| compound | space group | system | theory | remark | result | expt. |
|---|---|---|---|---|---|---|
| cubic Ag4TeO4S | P2_13 | arsenic on the oxygen site (site 2 of 2), 1 in 16 | MACE-MPA-0 (machine-learned potential) | - | energy of substitution 3.4 eV | - |
| tetragonal NbAu2 | I4/mmm | neutral antisite niobium on the gold sublattice, 27-atom cell, Nb-rich | revTPSS | doubtful: it includes the strain energy of another functional's geometry | defect formation energy -0.1 eV | - |
| monoclinic Au3Sn4 | C2/m | - | SevenNet-l3i5 (machine-learned potential) | - | G_VRH 6.95 GPa; Hill Young's modulus EH 20.12 GPa; stiffness matrix element C11 72.57 GPa; stiffness matrix element C12 54.44 GPa; stiffness matrix element C13 62.77 GPa; stiffness matrix element C33 77.50 GPa | - |
| monoclinic Pd3In4 | C2/m | - | r²SCAN | doubtful: two programs disagree under PBEsol | unit-cell parameter a 7.159 Å | - |
| trigonal LiRaFeF6 | P312 | neutral radium self-interstitial, 27-atom cell | r²SCAN | - | total magnetic moment per cell 13 μB; largest on-site spin moment 3.780 μB | - |
| trigonal Au3Cu4InSn8 | P3m1 | neutral copper vacancy (site 2 of 4), 48-atom cell | r²SCAN | - | mean radial shift ⟨Δr⟩ of the defect's first neighbours (negative if inward) -0.103 Å; maximum atomic displacement in the host lattice 0.416 Å | - |
| monoclinic Sn2PtS6 | C2/m | - | r²SCAN+D3(BJ) | - | E_f -0.6 eV atom⁻¹ | - |
| triclinic AuSbS2 | P-1 | - | PET-MAD-S 1.6 (machine-learned potential) | without LO-TO splitting | highest optical phonon frequency at Γ 399 1/cm | - |
| tetragonal Y2TaBiO8 | I-4m2 | - | r²SCAN+rVV10 | doubtful | harmonic average of the effective mass of holes over crystal directions 2.157 m₀ | - |
| tetragonal BaMgAsH | P4/nmm | - | HSE06 | - | E_f -0.9 eV atom⁻¹ | - |
| (11-20)-oriented rhombohedral ordered Cd0.25Zn0.75S surface | R3m | 3.9 Å film | HISS | - | theoretical min. direct gap 4.200 eV | Cd0.25Zn0.75S (alloy, P63mc): band gap = 3.2 eV (film, optical absorption) |
| RhNiCuGa | - | (110)-oriented film, about 8 Å thick, with Ag for the outermost Cu | HSE06 | - | E_vac − EF 4.7 eV | - |